First-principles data

formula & space group & functional & result & measured \\
\hline
CrICl2 & C2/m, No. 12 & r2SCAN+U+rVV10 shifted to the HSE06 gap & RI at 589 nm (30° from the c axis) 2.13; index of refraction at 589 nm along a principal axis tilted 43° from a 2.42; n (E ∥ b, λ = 589 nm) 2.48 & - \\
FrRhF6 & R-3 & r2SCAN shifted to the HSE06 gap & n_⊥c (λ = 589 nm) 1.77; real part of the refractive index for E ∥ c at 589 nm 1.69 & - \\
Li3CrH6 & R-3c, No. 167 & r2SCAN shifted to the HSE06 gap & n_⊥c (λ = 589 nm) 1.94; real part of the refractive index for E ∥ c at 589 nm 1.90 & - \\
CsLiSnSe2 & C2/m, No. 12 & r2SCAN+rVV10 shifted to the HSE06 gap & index of refraction at 589 nm along a principal axis tilted 36° from a 2.38; n (E ∥ b, λ = 589 nm) 2.54; RI at 589 nm (32° from the c axis) 2.56 & - \\
K2InPu3O12 & C2, No. 5 & r2SCAN shifted to the HSE06 gap & index of refraction at 589 nm along a principal axis tilted 28° from a 2.18; RI at 589 nm (60° from the c axis) 2.39; n (E ∥ b, λ = 589 nm) 3.02 & - \\
K2VO(P2O7) & P4bm, No. 100 & r2SCAN+U shifted to the HSE06 gap & n_⊥c (λ = 589 nm) 1.60; real part of the refractive index for E ∥ c at 589 nm 1.70 & - \\
BaSn2I6 & R-3m & r2SCAN+rVV10 shifted to the HSE06 gap & n_⊥c (λ = 589 nm) 2.61; real part of the refractive index for E ∥ c at 589 nm 2.47 & - \\
MnIn2Cl4 & Pbam, No. 55 & r2SCAN+U+rVV10 shifted to the HSE06 gap & refractive index along the a axis at 589 nm 2.29; n (E ∥ b, λ = 589 nm) 2.31; real part of the refractive index for E ∥ c at 589 nm 2.59 & - \\
Rb2(O2)F2 & P21/c, No. 14 & r2SCAN shifted to the HSE06 gap & n (E ∥ b, λ = 589 nm) 1.36; n(589 nm) for E ⊥ bc 1.37; real part of the refractive index for E ∥ c at 589 nm 1.44 & - \\
KBe2ScF8 & C2/m, No. 12 & r2SCAN shifted to the HSE06 gap & n (E ∥ b, λ = 589 nm) 1.36; index of refraction at 589 nm along a principal axis tilted 20° from a 1.37; RI at 589 nm (24° from the c axis) 1.37 & - \\
Ca3CoN3 & P63/m & r2SCAN shifted to the HSE06 gap & n_⊥c (λ = 589 nm) 3.52; real part of the refractive index for E ∥ c at 589 nm 2.52 & - \\
C16H20BrN & P21 & r2SCAN+rVV10 shifted to the HSE06 gap & RI at 589 nm (20° from the c axis) 1.60; n (E ∥ b, λ = 589 nm) 1.79; index of refraction at 589 nm along a principal axis tilted 19° from a 1.92 & - \\
Sr3Mn2N4 & Pnna, No. 52 & r2SCAN shifted to the HSE06 gap & refractive index along the a axis at 589 nm 2.98; n (E ∥ b, λ = 589 nm) 3.14; real part of the refractive index for E ∥ c at 589 nm 2.56 & - \\
Rb2AgSb & Cmcm, No. 63 & r2SCAN+rVV10 shifted to the HSE06 gap & refractive index along the a axis at 589 nm 2.77; n (E ∥ b, λ = 589 nm) 3.54; real part of the refractive index for E ∥ c at 589 nm 3.36 & - \\
MoTe2 & P-6m2, No. 187 & r2SCAN+rVV10 shifted to the HSE06 gap & n_⊥c (λ = 589 nm) 5.32; real part of the refractive index for E ∥ c at 589 nm 3.89 & MoTe2 (2H, P63/mmc): refractive index = 4.84 (at 1550 nm, in the basal plane, spectroscopic ellipsometry), refractive index = 3.3 (at 1550 nm, along c, spectroscopic ellipsometry) \\
C10H18O10Sr & P-1, No. 2 & r2SCAN+rVV10 shifted to the HSE06 gap & RI at 589 nm (34° from the c axis) 1.53; refractive index for 589 nm light polarised at an angle of 12° to the b-axis 1.57; refractive index (589 nm, nearly ⊥ bc plane) 1.61 & - \\
RbCu2ThCl8 & P-1, No. 2 & r2SCAN+rVV10 shifted to the HSE06 gap & RI at 589 nm (16° from the c axis) 1.75; refractive index for 589 nm light polarised at an angle of 36° to the b-axis 1.78; index of refraction at 589 nm along a principal axis tilted 40° from a 1.87 & - \\
C7H12INO & P-1, No. 2 & r2SCAN+rVV10 shifted to the HSE06 gap & index of refraction at 589 nm along a principal axis tilted 15° from a 1.69; RI at 589 nm (19° from the c axis) 1.76; refractive index for 589 nm light polarised at an angle of 33° to the b-axis 1.84 & - \\
RbBiMnTe3 & P21/m, No. 11 & r2SCAN+rVV10 shifted to the HSE06 gap & RI at 589 nm (24° from the c axis) 3.06; index of refraction at 589 nm along a principal axis tilted 42° from a 3.66; n (E ∥ b, λ = 589 nm) 3.87 & - \\
CsBa2Mn2F11 & I4/mmm & r2SCAN+U shifted to the HSE06 gap & n_⊥c (λ = 589 nm) 1.54; real part of the refractive index for E ∥ c at 589 nm 1.49 & - \\
CsAgI2 & I4/mcm & r2SCAN shifted to the HSE06 gap + SOC & n_⊥c (λ = 589 nm) 2.05; real part of the refractive index for E ∥ c at 589 nm 2.16 & - \\
RbMgScO3 & Cmcm, No. 63 & r2SCAN shifted to the HSE06 gap & refractive index along the a axis at 589 nm 1.80; n (E ∥ b, λ = 589 nm) 1.86; real part of the refractive index for E ∥ c at 589 nm 1.80 & - \\
KAcSnO4 & I4mm, No. 107 & r2SCAN shifted to the HSE06 gap & n_⊥c (λ = 589 nm) 1.93; real part of the refractive index for E ∥ c at 589 nm 1.96 & - \\
KNaAgCl3 & P21/m, No. 11 & r2SCAN+rVV10 shifted to the HSE06 gap & RI at 589 nm (37° from the c axis) 1.71; n (E ∥ b, λ = 589 nm) 1.72; index of refraction at 589 nm along a principal axis tilted 20° from a 1.73 & - \\